LiAg24Sr7F48 (Cmm2); r2SCAN; maximum local magnetic moment: 0.46 μ_B; magnetization: 0.01 T; E(lowest non-FM order) − E(FM): -4 meV per magnetic atom
α-Cs2MoO4 (Pnma, orthorhombic); r2SCAN; ΔEf: -2.30 eV atom⁻¹ [expt.: formation enthalpy -1515 kJ/mol (powder, 298.15 K, solution calorimetry in CsOH solution)]
LaMoSbO6 (P21/c); r2SCAN; mass per unit volume: 5.42 g/cm³; E_compound − E_competing phases: 46 meV/atom; cohesive energy Ec: 5.68 eV atom⁻¹
WMoTe4 (P-6m2, hexagonal), start: r²SCAN; GW (G0W0@r2SCAN); theoretical energy gap: 1.14 eV